Simulation summary

Within PBE0@PBE, ordered Sn$_{0.5}$Si$_{0.5}$O$_2$ in Pmma is found to have a theoretical minimum direct energy gap of 5.008 eV. CrO3 in Ama2 was studied in vdW-DF2 (remark: doubtful: the k-points may have missed a band edge, or a crossing of bands), where its conduction-band effective mass equals 6.19 m_e. Within MACE-MPA-0 (machine-learned potential), Au$_2$Ag$_3$In$_3$ in Pmm2 (uniaxially strained by -3% along [100]) is found to have an average volume per atom of 20.0 Å³/atom. Na$_6$STeCl$_2$ in C2 was studied in PBE, where its ρ equals 2.109 g cm⁻³, its average nearest-neighbor distance ⟨d$_{NN}$⟩ equals 2.736 Å, its a-axis length equals 7.598 Å, its b-axis length equals 7.143 Å, its c equals 10.72 Å and its lattice parameter β (conventional cell) equals 93.96 °. Within r2SCAN, a two-dimensional structure of ordered W$_{0.5}$Mo$_{0.5}$S$_2$ is found to have a CBM depth below vacuum of 4.24 eV. HgS in P6$_3$mc (input structure: variant 1 in space group P63mc) was studied in Stillinger-Weber (force field), where its average volume per atom equals 25.1 Å³/atom. Experimentally, HgS (F-43m) has a volume of 25.05 Å³/atom (diffraction). Within PBEsol, SnSi$_2$Ge$_3$ in P3m1 is found to have a formation energy from the elements of 0.08 eV per atom. Within PBE, K4NaCl5 in R-3m (+2.4% biaxial strain in the (0001) plane) is found to have an average volume per atom of 31.2 Å³/atom.